DFT results

Formula & Symmetry & Theory & ΔH$_f$ [eV/atom] & expt. \\
\hline
chalcopyrite lithium indium telluride & I-42d, No. 122 & r2SCAN+rVV10 & -0.7 & - \\
La$_2$NiN$_2$ & I4/mmm, No. 139 & DFT (r2SCAN) & -1.3 & - \\
Mg$_{17}$In$_{10}$O$_{28}$(O$_2$)$_4$ & Cm, No. 8 & DFT (r2SCAN) & -2.3 & - \\
Ruddlesden-Popper Sr$_3$Mo$_2$O$_7$ & I4/mmm, No. 139 & r2SCAN+rVV10 & -2.8 & - \\
Zr$_7$NbCoPd$_8$Pb$_8$ & R3m, No. 160 & DFT (r2SCAN) & -0.5 & - \\
Nb3Fe8Zn & P3m1 & DFT (PBEsol) & -0.2 & - \\
Sc$_2$MnAlBi & P-6m2, No. 187 & r2SCAN+rVV10 & -0.4 & - \\
Mg4BAsSe4 & P63mc & r2SCAN+rVV10 & -1.0 & - \\
Sc$_5$Si$_3$ & I4/mcm, No. 140 & DFT (r2SCAN) & -0.7 & Sc5Si3 (P63/mcm): formation enthalpy -719.1 kJ/mol, or -0.9316 eV/atom (solute-solvent drop calorimetry at 1473 K) \\
HfWO$_5$ & Cc, No. 9 & r2SCAN+rVV10 & -2.9 & - \\
Tl$_2$Ba$_2$GeSe$_5$ & I4/m, No. 87 & DFT (r2SCAN) & -1.2 & - \\
V$_2$ZnSn$_2$ & Amm2, No. 38 & DFT (r2SCAN) & 0.1 & - \\
In2GeSe & I-42d & r2SCAN+rVV10 & -0.3 & - \\
HoCr2O5 & Cmcm & r2SCAN+U & -2.7 & - \\
Be$_3$SiS$_5$ & P6$_3$mc, No. 186 & DFT (r2SCAN) & -0.8 & - \\
Cu3O4 & Fm-3m & SCAN & -0.5 & - \\
Hf$_2$Ni$_9$Ge & R3m, No. 160 & DFT (r2SCAN) & -0.4 & - \\
Sr$_2$YCoO$_5$ & P-1, No. 2 & r2SCAN+U & -2.8 & - \\
LiV$_2$Mn$_6$Ru$_{16}$Al$_6$Si & Fm-3m, No. 225 & DFT (r2SCAN) & -0.5 & - \\
In$_2$AlN$_2$ & P2$_1$, No. 4 & DFT (r2SCAN) & -0.6 & - \\
chromium monosilicide & P2$_1$3, No. 198 & DFT (r2SCAN) & -0.2 & formation enthalpy -15 kcal/mol, or -0.325 eV/atom (298 K) \\
K$_4$PbO$_3$(O$_2$) & P-1, No. 2 & DFT (r2SCAN) & -1.2 & - \\
InGaGeTe & Pmma, No. 51 & r2SCAN+rVV10 & -0.1 & - \\
CuSn3As5 & P1 & r2SCAN+rVV10 & -0.1 & - \\